DFT results

optB88-vdW predicts that TaVC2 in P-6m2 (+2% uniaxial strain along [0001]) (remark: doubtful) has a mean magnitude of the group velocity on the Fermi surface of 3.218 10⁵ m/s.
GGA-PBEsol gives Tl3Al intermetallic in P4/mmm (remark: doubtful) a mean magnitude of the group velocity on the Fermi surface of 8.419 10⁵ m/s.
revTPSS predicts that ordered RuGe0.5Si0.5 in P4/mmm (remark: doubtful) has a mean magnitude of the group velocity on the Fermi surface of 7.803 10⁵ m/s.
GGA-PBEsol gives zinc-blende MnN in F-43m a mean magnitude of the group velocity on the Fermi surface of 1.374 10⁵ m/s.
GGA-PBEsol gives gold indium antimonide (Au2InSb) in P4/mmm a mean magnitude of the group velocity on the Fermi surface of 8.672 10⁵ m/s.
GGA-PBE gives CoCuSnBi intermetallic in P3m1 (in the unit cell of AuCuSnBi) (remark: doubtful) a mean magnitude of the group velocity on the Fermi surface of 3.651 10⁵ m/s.
In experiments on unstrained CeS (Fm-3m), the ordered moment is 0.57 μB (for Ce). LDA predicts that CeS in Fm-3m (on the lattice of LaS) has a mean magnitude of the group velocity on the Fermi surface of 1.115 10⁵ m/s and a highest spin magnetic moment among all atomic sites of 0.314 Bohr magnetons.
LDA predicts that zirconium selenide (ZrSe2) in Fm-3m has a mean magnitude of the group velocity on the Fermi surface of 3.272 10⁵ m/s, a c11 of 173.4 GPa, a c12 of 61.54 GPa and a c44 of -13.68 GPa.
In experiments on unstrained CrN (Fm-3m), the ordered moment is 2.4 μB (for Cr, in the orthorhombic phase below the Néel point, by neutron diffraction). GGA-PBE gives rocksalt CrN (-1% axial strain in the [111] direction) (remark: not the ground state) a mean magnitude of the group velocity on the Fermi surface of 2.163 10⁵ m/s, a DOS spin polarization near E_F of 71.54 %, a highest spin magnetic moment among all atomic sites of 2.436 Bohr magnetons, an energy relative to the unstrained structure of 0.681 meV/atom and a uniaxial stress σ (positive in tension) of -2.368 GPa.
GGA-PBEsol predicts that α-Ti in P63/mmc has a mean magnitude of the group velocity on the Fermi surface of 2.752 10⁵ m/s.
rSCAN gives PdTeSe in P3m1 (+3% (0001) biaxial strain, out-of-plane dimension fixed) (remark: doubtful) a mean magnitude of the group velocity on the Fermi surface of 5.770 10⁵ m/s.
rVV10 predicts that InBP2 in P-6m2 has a mean magnitude of the group velocity on the Fermi surface of 2.966 10⁵ m/s.
LDA (VWN) predicts that Al2PdAu in Fm-3m (on the lattice of Li2PdAu) (remark: doubtful) has a mean magnitude of the group velocity on the Fermi surface of 12.87 10⁵ m/s.
WC predicts that Cr2MnFe intermetallic in P4/mmm (remark: doubtful) has a mean magnitude of the group velocity on the Fermi surface of 1.683 10⁵ m/s.
revPBE predicts that rocksalt AgF has a mean magnitude of the group velocity on the Fermi surface of 2.130 10⁵ m/s.
GGA-PBEsol predicts that LiCdAuSn intermetallic in F-43m (in the unit cell of LiInAuSn) (remark: doubtful) has a mean magnitude of the group velocity on the Fermi surface of 9.799 10⁵ m/s.
LDA predicts that copper iodide (CuI) in Fm-3m has a mean magnitude of the group velocity on the Fermi surface of 4.116 10⁵ m/s and a ΔE relative to P-3m1 of 171.1 meV/atom.
GGA-PBEsol predicts that SrCuOS in Pmmm (in the unit cell of CaCuOS) has a mean magnitude of the group velocity on the Fermi surface of 5.327 10⁵ m/s.
GGA-PBEsol gives sodium antimonide (Na3Sb) in Pmm2 (remark: doubtful) a mean magnitude of the group velocity on the Fermi surface of 6.715 10⁵ m/s.
LDA predicts that Zr3Sc intermetallic in Pm-3m (in the unit cell of CeZr3) has a mean magnitude of the group velocity on the Fermi surface of 3.046 10⁵ m/s.
LDA gives CsCl-type MgPd in Pm-3m (remark: doubtful) a mean magnitude of the group velocity on the Fermi surface of 6.097 10⁵ m/s.
r²SCAN predicts that L12 AuCu3 in Pm-3m (+0.8% biaxial strain in the (001) plane) (remark: doubtful) has a mean magnitude of the group velocity on the Fermi surface of 8.772 10⁵ m/s.
GGA-PBEsol predicts that Sn2ScIn intermetallic in Fm-3m (remark: doubtful) has a mean magnitude of the group velocity on the Fermi surface of 5.156 10⁵ m/s.
r²SCAN+rVV10 predicts that PbSnSbBi in R3m (at 1.5 GPa) (remark: doubtful) has a mean magnitude of the group velocity on the Fermi surface of 9.049 10⁵ m/s.
GGA-PBE predicts that CuGaOTe in R3m (under 2 GPa pressure) (remark: doubtful) has a mean magnitude of the group velocity on the Fermi surface of 5.879 10⁵ m/s.
GGA-PBE predicts that hexagonal close-packed Pd has a mean magnitude of the group velocity on the Fermi surface of 2.379 10⁵ m/s.
GGA-PBEsol predicts that RuCu2 intermetallic in Fm-3m (remark: doubtful) has a mean magnitude of the group velocity on the Fermi surface of 2.607 10⁵ m/s.
LDA gives copper chloride (CuCl2) in P4/mmm a mean magnitude of the group velocity on the Fermi surface of 3.569 10⁵ m/s.
GGA-PBEsol predicts that MoAg in Cmmm (+2% uniaxial strain along [001], other dimensions held) (remark: doubtful) has a mean magnitude of the group velocity on the Fermi surface of 4.926 10⁵ m/s.
GGA-PBEsol gives Pt2Mo-type VNi2 ((100) biaxial strain, ε = -0.5%) a mean magnitude of the group velocity on the Fermi surface of 3.454 10⁵ m/s, an energy relative to the unstrained structure of 0.817 meV/atom and an average in-plane stress (σ_xx + σ_yy)/2 (tensile > 0) of -2.121 GPa.
RPBE gives MnSnNSb in P3m1 a mean magnitude of the group velocity on the Fermi surface of 4.246 10⁵ m/s and a highest spin magnetic moment among all atomic sites of 3.263 Bohr magnetons.
r²SCAN+SOC predicts that ThPb in R-3m has a mean magnitude of the group velocity on the Fermi surface of 4.863 10⁵ m/s.